Computed values

PET-MAD-S 1.6 (machine-learned potential) predicts that Hf5SnC6 in P-62m has a G_VRH of 100.4 GPa, a Young's modulus (Voigt–Reuss–Hill average) of 251.4 GPa, a maximum phonon frequency at Γ (simulation cell) of 637.6 cm-1, a polycrystalline Poisson's ratio ν (Hill average) of 0.253, a longitudinal sound speed in the polycrystalline material of 5.503 km s⁻¹ and a transverse wave speed cT in a polycrystalline solid of 3.166 km s⁻¹.

PBE predicts that the (101) surface of CuO in P42/mmc (5.1 Å film) has a D(E) averaged from about 0.2 eV below to about 0.2 eV above EF of 0.673 states/eV per atom.

PBEsol+U predicts that a (110) slab of rutile TiO2 in P42/mnm (thickness t = 6.5 Å) has an ionization potential (IP) of 7.39 eV. Experimentally, it has an ionisation energy of 8.2 eV ((110) face).

PET-OMat-S (machine-learned potential) predicts that Nb_Ga^0 in Hf3Nb2Ga3 in P63/mcm (32-atom cell, chemical potentials of the pure elements) has an energy of formation of 1.98 eV.

PBE gives Mg substituting for Ga (site 2 of 3) in In3Ga3As5Sb in Pm (1 in 6) a lattice constant a of 7.437 Å, a lattice constant b of 4.288 Å, a c-axis lattice parameter of 10.52 Å, an average of the 4 shortest interatomic distances from the doping site of 2.613 Å and a ΔV_atom/V_atom of 0.921 %.

PBE predicts that a (100) slab of PtPdSn8 in C222 (thickness t = 9.8 Å) has a D(E) averaged from about 0.2 eV below to about 0.2 eV above EF of 0.406 states/eV per atom.

HSE06 predicts that Cl substituting for S (site 2 of 4) in Mg6S4SeTe in P3m1 (1 in 16) (remark: doubtful: a missing or small moment may come from starting with too little spin, or none) has a total magnetic moment per cell of 0.000 μB and a largest local spin magnetic moment μ_spin of 0.000 μB.

PBEsol predicts that a (111) slab of L12 ScAl3 (thickness t = 11.8 Å) has a mean NN distance of 2.842 Å, a z_max − z_min of the slab's atomic positions of 9.666 Å and a closest atom–atom distance of 2.830 Å.

PBEsol gives the (110) surface of V2WTi in Fm-3m (8.7 Å film) an E_surf of 2.57 J/m^2.

PBE predicts that a (10-10) slab of Sc2VN3 in P-3m1 (thickness t = 5.2 Å) has a D(E) averaged from about 0.2 eV below to about 0.2 eV above EF of 0.542 states/eV per atom.

PBEsol predicts that a (110) slab of IrRhAl2 in P4/mmm (thickness t = 10.5 Å) has an E_surf of 2.10 J/m^2.

PBE predicts that a (10-10) slab of anti-NiAs-type NbN (thickness t = 7.7 Å) has a D(E) averaged from about 0.2 eV below to about 0.2 eV above EF of 0.451 states/eV per atom.

PBE predicts that the (001) surface of HfZrO4 in P21/c (8.0 Å film) (remark: doubtful: it includes the strain energy of another functional's geometry) has an E_surf of 1.37 J/m^2.

PET-MAD-S 1.6+D3(BJ) (machine-learned potential) predicts that As substituting for S in W2SSe3 in P3m1 (1 in 4) has a substitution energy of 1.62 eV.

PBEsol gives V_P^0 in 3C-GaP (32-atom supercell, P-rich conditions) an energy of formation of 3.58 eV.

Stillinger-Weber (force field) predicts that the (110) surface of HgTe in F-43m (13.8 Å film) has an E_surf of 0.42 J/m^2.

r²SCAN predicts that CdMgMo2O8 in P2 (remark: doubtful) has a reciprocal of the direction-averaged inverse hole effective mass of 1.905 m0.

PBEsol gives a (110) slab of TaTiRu2 in P4/mmm (thickness t = 8.7 Å) a mean NN distance of 2.603 Å, a z_max − z_min of the slab's atomic positions of 6.688 Å and a closest atom–atom distance of 2.528 Å.

PBE+D3(BJ) gives V_N^0 (site 1 of 4) in In3AlN4 in Pm (32-atom cell, chemical potentials of the pure elements) (remark: doubtful: it includes the strain energy of another functional's geometry) an energy of formation of 2.57 eV.

PBEsol+U predicts that CrReO4 in P-43m has a largest local spin magnetic moment μ_spin of 3.565 μB. In the lab, CrReO4 (C2/m) shows an ordered moment of 1.91 μB (for Cr, 2 K, neutron powder diffraction).

LDA gives V_Ta^0 in TaNbS3Se in P3m1 (24-atom cell, chemical potentials of the pure elements) (remark: doubtful: it includes the strain energy of another functional's geometry) an energy of formation of 4.41 eV.

PBE gives B_C (site 2 of 3) in 6H-SiC in P63mc (sublattice concentration 1/24) (remark: doubtful) a substitution energy of 2.11 eV.

LDA gives NbWN2I2 in Cm a V/N of 17.8 Å³/atom.

PBE predicts that CuSn4 in Ccce has a D(E) averaged from about 0.2 eV below to about 0.2 eV above EF of 0.462 states/eV per atom.

r2SCAN+rVV10 gives In3GaSe3S in P3m1 a theoretical maximum bandgap in the neighbourhood of the Fermi energy of 0.902 eV and a theoretical electronic gap between occupied and empty levels of 0.902 eV.

PBEsol predicts that Al3InP2As2 in Pm has a V/N of 22.8 Å³/atom.

PBE+D3(BJ) predicts that BaBe3O4 in P-62c has a theoretical maximum bandgap in the neighbourhood of the Fermi energy of 4.400 eV and a theoretical electronic gap between occupied and empty levels of 4.400 eV.

MACE-MPA-0 (machine-learned potential) predicts that V_La^0 in hexagonal LaCl3 (24-atom supercell, La-rich conditions) has an energy of formation of 11.90 eV.

PBEsol gives S_Br in Ag2BrI in R3m (sublattice concentration 1/7) (remark: doubtful) a total magnetic moment per cell of 0.028 μB and a largest local spin magnetic moment μ_spin of 0.003 μB.

LAK predicts that BiNbO4 in I41/amd has an electron band mass of 0.53 m0.

r²SCAN predicts that Ge substituting for Si (site 1 of 8) in HfW2TiSi4 in Pm (1 in 16) has a D(E) averaged from about 0.4 eV below to about 0.4 eV above EF of 0.520 states/eV per atom.

LDA predicts that In2TeSe in P63mc has a frequency of the lowest Γ-point optical mode (negative values denote imaginary frequencies) of 15.30 cm-1.